| compound | space group | system | theory | remark | result | experiment |
|---|---|---|---|---|---|---|
| GeSi$_{4}$C$_{5}$ | R3m, No. 160 | - | LDA | doubtful: it includes the strain energy of another functional's geometry | formation energy 0.48 eV/atom | - |
| Ta$_{2}$MoCo$_{9}$ | R3m, No. 160 | -1.6% equibiaxial strain in (0001) | PBEsol | - | volume 11.1 Å³/atom | - |
| BST50 | P4/mmm, No. 123 | 1.5 GPa | revPBE | - | theoretical band gap 1.83 eV | Ba0.5Sr0.5TiO3 (alloy, Pm-3m): optical gap 3.96 eV (film) |
| Ag$_{3}$In$_{3}$SnSb | Pmm2, No. 25 | uniaxially strained by -2.4% along [010] | vdW-DF-cx | - | density of states within about 0.2 eV of the Fermi level 0.357 states/eV per atom | - |
| CdI2-type palladium ditelluride | - | - | r2SCAN | - | lowest optical phonon at the zone centre (negative if imaginary) 72.75 cm⁻¹ | - |
| NaLiCu$_{2}$Se$_{2}$ | P4mm, No. 99 | uniaxially strained by -1.5% along [001] | MACE-MPA-0 (machine-learned potential) | - | energy relative to the unstrained cell 0.271 meV/atom; uniaxial stress, positive in tension -0.292 GPa | - |
| HfNbSi$_{2}$O$_{8}$ | I$\bar{4}$, No. 82 | - | PBEsol | doubtful | density of states within about 0.4 eV of the Fermi level 0.238 states/eV per atom | - |
| MoGaAs | I4mm, No. 107 | under biaxial strain of +1.6% in the (110) plane, other dimensions fixed | PBEsol | - | mean distance to the nearest neighbour 2.652 Å; shortest distance from Mo to its first shell of neighbours 2.624 Å; longest distance from Mo to its first shell of neighbours 3.306 Å | - |
| RuRhCo$_{2}$Al$_{4}$ | Pmm2, No. 25 | uniaxially strained by -0.8% along [010] | PBEsol | - | lattice constant a 2.935 Å; lattice constant b 4.063 Å; lattice constant c 16.38 Å; density 7.307 g/cm³; mean distance to the nearest neighbour 2.474 Å; shortest distance from Rh to its first shell of neighbours 2.506 Å | - |
| W2Mo2Se7Te | Pm | -0.75% biaxial strain in the (100) plane | GFN1-xTB (tight binding) | doubtful: it relaxed to a cell whose proportions differ from the given one's by over 8% | volume 18.9 Å³/atom | - |
| O3-potassium chromium disulfide | - | -2.4% equibiaxial strain in (0001) | r2SCAN | - | strain normal to the (0001) plane 1.496 % | - |
| SrAgPO$_{4}$ | Cmcm, No. 63 | cell parameters taken from CaAgPO$_{4}$ | PBEsol | - | hole mass (harmonic mean over directions) 1.305 m_e | - |
| rocksalt chromium mononitride | Fm$\bar{3}$m, No. 225 | - | PBEsol | not the ground state | elastic Debye temperature 634.0 K | - |
| Ga2PAs | Cm | +1.5% biaxial strain in the (001) plane | PBE | - | lattice constant a 13.38 Å; lattice constant b 4.036 Å; lattice constant c 6.837 Å; density 4.492 g/cm³; mean distance to the nearest neighbour 2.424 Å; shortest distance from As to its first shell of neighbours 2.482 Å | - |
| HfTiO4 | F-43m | - | PBE | without LO-TO splitting | highest zone-center phonon 971 cm-1 | - |
| Mo$_{2}$Rh$_{3}$ | P$\bar{3}$m1, No. 164 | 15 GPa | PBEsol | - | lattice constant a 2.671 Å; lattice constant c 22.11 Å; density 12.17 g/cm³; mean distance to the nearest neighbour 2.630 Å; shortest distance from Mo to its first shell of neighbours 2.614 Å; longest distance from Mo to its first shell of neighbours 2.851 Å | - |
| HfZrC$_{2}$ | P4/mmm, No. 123 | uniaxially strained by -3% along [100] | PBE | - | theoretical band gap 0.00 eV | - |
| wurtzite germanium carbide | - | 1.5 GPa | r2SCAN+D3(BJ) | - | volume 11.8 Å³/atom | - |
| ZrNbSi$_{4}$ | Amm2, No. 38 | - | PBEsol | - | volume 15.5 Å³/atom | - |
| Nb$_{3}$ZrN$_{4}$ | Pm$\bar{3}$m, No. 221 | - | PBEsol | doubtful | density of states within about 0.2 eV of the Fermi level 0.478 states/eV per atom | - |
| Mg$_{3}$Zn$_{3}$S$_{5}$Te | P3m1, No. 156 | - | GLLB-SC | - | hole mass (harmonic mean over directions) 0.329 m_e | - |
| VSiC$_{2}$ | P3m1, No. 156 | -1.6% equibiaxial strain in (0001) | PET-OMAD-S (machine-learned potential) | - | volume 10.6 Å³/atom | - |
| CuPt-ordered Ga$_{2}$AsSb | - | uniaxially strained by -0.5% along [0001] | PBEsol+D3 | - | density of states within about 0.2 eV of the Fermi level 0.024 states/eV per atom | - |
| Zn2SSe | R3m | - | r2SCAN | - | theoretical band gap 2.10 eV | - |
| NiCoO$_{2}$ | R$\bar{3}$m, No. 166 | cell parameters taken from PdCoO$_{2}$ | PBE | - | largest spin moment on one atom 0.699 μB | - |
| germanium antimonide | P6$_{3}$/mmc, No. 194 | - | LDA | - | volume 23.5 Å³/atom | - |
| InBNSb | Cm, No. 8 | - | rev-vdW-DF2 | doubtful: it includes the strain energy of another functional's geometry | formation energy 0.38 eV/atom | - |
| Sn$_{2}$Si$_{3}$C$_{5}$ | Cm, No. 8 | - | PW91 | doubtful | hole mass (harmonic mean over directions) 0.580 m_e | - |
| TiWO$_{5}$ | Pm, No. 6 | +2% equibiaxial strain in (001) | r2SCAN | - | volume 12.3 Å³/atom | - |
| WVC$_{2}$ | Pmm2, No. 25 | +3% equibiaxial strain in (001) | revTPSS | - | density of states within about 0.2 eV of the Fermi level 0.728 states/eV per atom; mean Fermi velocity 3.073 10⁵ m/s | - |
| Pd$_{4}$Au$_{3}$Ag | C2/m, No. 12 | +3% equibiaxial strain in (100) | PBE | - | lattice constant a 12.10 Å; lattice constant b 2.940 Å; lattice constant c 9.728 Å; density 13.84 g/cm³; mean distance to the nearest neighbour 2.825 Å; shortest distance from Pd to its first shell of neighbours 2.816 Å | - |
| SnPS3 | Pc | - | r2SCAN+rVV10 | - | lattice constant a 6.537 Å; lattice constant b 7.459 Å; lattice constant c 11.53 Å; density 3.497 g/cm³; mean distance to the nearest neighbour 2.162 Å; β of the conventional cell 123.8 ° | a = 6.529, b = 7.485, c = 11.317 Å (on the paper's own axes), density 3.56 g/cm³ |